DFT results

ScPtCuIn (F-43m) was studied in vdW-DF3-opt1, where its atomic volume equals 17 Å3/atom. Ge6SiC (P3m1, No. 156) (ε_biax = -3.6% in the (0001) plane) was studied in HSE06, where its calculated E_g equals 0.0 eV. Sr2HfSbO6 (P21/c, No. 14) was studied in r²SCAN, where its formation enthalpy equals -2.9 eV per atom. SrLi2Ni (Cmcm) (on the lattice of SrLi2Pd) was studied in SOGGA, where its DOS within ~0.2 eV of E_F equals 0.440 states/eV per atom. NbMoSi2C4 (P3m1, No. 156) (P3m1 ordered phase, 30% dissimilar pairs) was studied in PET-OMat-S (machine-learned potential), where its modulus of rigidity (Hill average) equals 66.72 GPa, its Young's modulus E in the Hill approximation equals 179.5 GPa, its single-crystal elastic constant C11 equals 310.2 GPa, its single-crystal elastic constant C12 equals 117.4 GPa, its single-crystal elastic constant C13 equals 126.5 GPa and its single-crystal elastic constant C33 equals 389.5 GPa. Within r²SCAN, hafnium zirconium nitride (Hf2Zr2N3) (R3m, No. 160) (uniaxial [0001] strain of +1.6%, laterally clamped) is found to have an average nearest-neighbor distance of 2.268 Å, a distance from nitrogen to the closest atom in its first coordination shell of 2.228 Å and a largest N–ligand distance in the first coordination shell of 2.314 Å. Within HSE06, ScPb2TaO6 (P4/mcc) is found to have a volumetric mass density of 9.137 g cm⁻³, an average nearest-neighbor distance of 2.124 Å, a lattice constant a of 5.724 Å and a lattice constant c of 8.168 Å. rubidium strontium bismuth oxide (RbSr2BiO5) (Immm, No. 71) was studied in HSE06 (remark: doubtful), where its m_h* (harmonic average over directions) equals 2.576 m0. TiV4Nb intermetallic (F-43m, No. 216) was studied in PBEsol (remark: without LO-TO splitting), where its top zone-centre optical mode equals 352 cm-1. magnesium zinc sulfide (MgZn5S6) (C222, No. 21) (uniaxial [001] strain of -3%, laterally clamped) was studied in r²SCAN, where its average nearest-neighbor distance equals 2.320 Å, its distance from magnesium to the closest atom in its first coordination shell equals 2.396 Å and its largest Mg–ligand distance in the first coordination shell equals 2.396 Å. Within PBEsol, rubidium copper carbide (RbCuC2) (P4/mmm, No. 123) is found to have a calculated E_g of 1.8 eV. Within LDA, PdNi intermetallic (Cmcm, No. 63) (moments aligned ferromagnetically) is found to have a magnetic moment per atom of 0.5 μ_B/atom. Within SevenNet-l3i5 (machine-learned potential), MnFePtCo intermetallic (Imm2, No. 44) (-2.4% [100] uniaxial strain) is found to have a strain-induced change in total energy of -0.452 meV/atom and a uniaxial stress σ (positive in tension) of 0.236 GPa. W3ZrS6Te2 (Imm2, No. 44) was studied in mBEEF, where its DOS within ~0.4 eV of E_F equals 0.379 states/eV per atom. Within MACE-MPA-0 (machine-learned potential), SrZrSb (I4/mmm) (+3.6% biaxial strain in the (001) plane, other dimensions held) is found to have a strain-induced change in total energy of 26.57 meV/atom and a mean biaxial stress (tension positive) of 3.618 GPa. mercury tungsten oxide (HgWO4) (I41/a, No. 88) was studied in PBEsol, where its atomic volume equals 13 Å3/atom. Measurements on HgWO4 (C2/c) find a volume of 13.47 Å³/atom (295 K, diffraction).